- monoclinic Al5InAsSb5 (Cm), on the lattice of InGa5AsSb5: r2SCAN mean distance to the nearest neighbour 2.610 Å, mean distance from the Al site to its 4 nearest neighbours 2.632 Å
- trigonal ZnHgS2 (P3m1): PBE elastic Debye temperature 224.3 K
- orthorhombic PbMnCl6 (Pmma): rVV10 volume 26.7 Å³ per atom
- WC-type hafnium(III) nitride: PBEsol density of states within about 0.2 eV of the Fermi level 0.746 states/eV per atom, mean Fermi velocity 3.497 10⁵ m/s, shear modulus (Hill average) 150.9 GPa, Young's modulus (Hill average) 379.1 GPa, energy relative to the rocksalt structure 405.8 meV/atom, Poisson's ratio (Hill average) 0.256 [expt.: HfN (Fm-3m): Poisson's ratio 0.28 (sound velocity); HfN (fcc, Fm-3m): Young's modulus 530 GPa; HfN (rock salt, Fm-3m): shear modulus 174 GPa]
- Li4WO4 (I4/mmm): LDA energy of formation -2.16 eV per atom
- rock-salt GeSe (Fm-3m): revTPSS (remark: doubtful: it includes the strain energy of another functional's geometry) energy of formation -0.25 eV per atom [expt.: GeSe (Pnma): formation enthalpy -50.3 kJ/mol (298.15 K)]
- stannous selenide, ultrathin sheet, +2% biaxial strain in its plane: PW91 ionization potential 4.70 eV
- orthorhombic MnPtNi2 (Pmmm), +1% uniaxial strain along [001]: PET-OMat-S (machine-learned potential) energy relative to the unstrained cell 0.758 meV/atom, uniaxial stress, positive in tension 1.881 GPa